Se-site N in Pt3Se8Ta2 (space group Pbam) (4g (0.03, 0.84, 0), in the defect's most favourable growth limit) was studied in r2SCAN with HSE06 band edges, where its formation energy at the VBM for charge state +1 equals 2.63 eV and its formation energy at the VBM for charge state -1 equals 3.09 eV.
BiGdO3 (space group Cm) was studied in r²SCAN, where its theoretical energy band gap equals 3.4 eV. Measurements on BiGdO3 (fluorite-type cubic, Fm-3m) find a band gap of 2.25 eV (powder, UV-Vis diffuse reflectance).
Within r²SCAN, a neutral La vacancy in FeLa4S10Sb2 (space group Pbcm) (Wyckoff position 4d at (0.19, 0.62, 0.25), in the La-rich limit) is found to have a ΔEf of 5.6 eV.
The (10-10) surface of BaZn3(BO3)2F2 (space group P-3) (ending in half a plane of BaZn over O) was studied in r²SCAN, where its filled surface-state level above Ev equals 0.26 eV, its depth of empty surface states below the conduction band minimum equals 0.13 eV and its half the trace of the surface stress tensor (tensile positive) equals 0.1 N/m.
Within r²SCAN, N4P2Zn (10-11) (space group R-3) (outermost layer ZnN3, subsurface PN) is found to have a filled surface-state level above Ev of 0.93 eV, a depth of empty surface states below the conduction band minimum of 1.88 eV and a half the trace of the surface stress tensor (tensile positive) of -1.1 N/m.
Within r2SCAN with HSE06 band edges, interstitial Li in HoLi3Sb2 (space group P-3m1) (under the most favorable growth conditions for the defect) is found to have a formation energy with the Fermi level at midgap of 0.73 eV.
CaCrOTe2 (001) (space group C2/m) (outermost layer Te, subsurface Ca and, on the other side, outermost layer Te, subsurface Cr) was studied in r²SCAN, where its average surface energy of the two slab faces equals 0.32 J/m^2 and its directionally averaged mean tensile surface stress f equals 0.7 N/m.
Within r2SCAN with HSE06 band edges, Si-site P in BeCu2S4Si (space group I-42m) is found to have a zero-phonon transition energy for hole capture by the q = -1 defect of 1.44 eV, a relaxation energy E_rel (hole capture, initial charge -1) of 0.53 eV, a mean phonon energy ħω for hole capture at q = -1 of 37 meV, a classical hole capture barrier from the configuration coordinate diagram (initial charge -1) of 0.39 eV, a vertical emission energy for radiative hole capture by the -1 state of 0.91 eV and a spectral width of the emission at T = 300 K (h⁺ capture, initial q = -1) of 0.42 eV.
Within r²SCAN, yttrium metaborate (100) (space group Ibam) (outermost layer 2 O, subsurface B, from the bulk band edges) is found to have an ionization potential of 7.0 eV.
Pb-site In in dicalcium plumbide (space group Pnma) was studied in r2SCAN with HSE06 band edges, where its acceptor level (−1/0) above Ev equals 0.01 eV and its acceptor level (−1/0) below Ec equals 0.36 eV.
A vacancy of N next to interstitial H in BN (space group F-43m) was studied in HSE06 (remark: v_N–H_i can rearrange into a lower defect), where its total magnetic moment in charge state +1 equals 1 μB and its total magnetic moment in charge state 0 equals 0 μB.
AgIn3Sb2Te2 (101) (space group P-4m2) (outermost layer Sb, subsurface In, Sb and In and, on the other side, outermost layer Ag, subsurface Te) was studied in r2SCAN+rVV10, where its average surface energy of the two slab faces equals 0.60 J/m^2 and its directionally averaged mean tensile surface stress f equals 0.4 N/m.
A pair made of Ge-site As and a Ge vacancy in rutile germanium oxide (space group P42/mnm) was studied in HSE06 (remark: the host may rearrange around As_Ge–v_Ge(0); As_Ge–v_Ge can rearrange into a lower defect), where its total magnetic moment in charge state 0 equals 1 μB.
Within r2SCAN+rVV10 with HSE06 band edges, H in an interstitial position in BiSe3Si (space group R-3) is found to have a zero-phonon transition energy for hole capture by the q = 0 defect of 0.96 eV, a relaxation energy E_rel (hole capture, initial charge 0) of 0.59 eV, a mean phonon energy ħω for hole capture at q = 0 of 26 meV, a HR factor S, lower limit (h⁺ capture, charge state 0) of 22.8 and a classical hole capture barrier from the configuration coordinate diagram (initial charge 0) of 0.06 eV.
Within r2SCAN with HSE06 band edges, H in an interstitial position in trisodium trithioarsenite (space group P213) (under the most favorable growth conditions for the defect) is found to have a formation energy with the Fermi level at midgap of 1.59 eV.
A pair made of Ga-site Ca and Ga-site Si in monoclinic gallia was studied in HSE06, where its donor level (0/+1) above Ev equals 0.49 eV and its donor level (0/+1) below Ec equals 3.69 eV.